First-principles data

crystal	symmetry	functional	remark	net spin moment [μB/atom]	lab value
Nd₂SiSe	#141	r2SCAN+rVV10	4f moments left out	0.00	-
Cu₂HfN₂	#164	HSE	-	0.00	-
ScNi3B	Pm-3m	GGA-PBE	-	0.00	-
Li₅NdCu₂	#65	r²SCAN	4f moments left out	0.00	-
chromium(II) bromide	#12	r2SCAN+rVV10	-	0.00	-
Mg₂Ga	#189	GGA-PBE	-	0.00	-
CoWN₂	#186	r²SCAN	-	0.00	-
Ra₂BiCoO₆	#12	r2SCAN+U	-	0.00	-
LiBaRhF₆	#216	r²SCAN	-	0.00	-
BaFeF6	C2/m	r2SCAN+U	the magnetic order is undecided	0.50	-
KBaCu₂S₄	#38	r²SCAN	-	0.00	-
K₂MgZrS₄	#10	GGA-PBE	-	0.00	-
Bi₂Ni₅O₁₂	#12	r2SCAN+rVV10	-	0.00	-
LiZnN	F-43m	r2SCANh	-	0.00	-
Mn₄Sc₃N₈	#166	r²SCAN	-	0.73	-
Pb₃Ti₄F₁₈	#148	r²SCAN	the magnetic order is undecided	0.16	-
Li3PO2F4	P-421m	HSE	-	0.00	-
Ti₆RhIr	#200	GGA-PBE	-	0.00	-
rhombohedral Ba₂BiSbO₆	-	GGA-PBE	-	0.00	-
Mn₃Pd₂F₁₀	#58	r2SCAN+U	-	0.00	-
RbMo₃F₆	#12	r2SCAN+U	-	0.00	-
orthorhombic perovskite terbium orthoferrite	-	r2SCAN+U	4f moments left out	0.00	-
perovskite GdTiO₃	-	GGA-PBE	-	1.20	saturation moment per atom = 1.216 μB (single crystal, 5 K, vibrating-sample magnetometry at 9 T)
Co₃IrO₆	#146	r2SCAN+U	-	0.40	-
KMnPdF5	Amm2	r2SCAN+U	-	0.00	-
YMnC	#134	r²SCAN	-	0.00	-
HfNi₂Pt	#123	r²SCAN	-	0.00	-
Y2RhPtGa2	Pmn21	GGA-PBE	-	0.00	-
hexagonal perovskite Ba₃MgSb₂O₉	-	r²SCAN	-	0.00	-
Ba2CuF6	Cmce	GGA-PBE	-	0.11	-
KSrZr₂F₁₁	#71	r²SCAN	-	0.00	-
Mg2Ir5B2As	P4/mbm	r²SCAN	-	0.00	-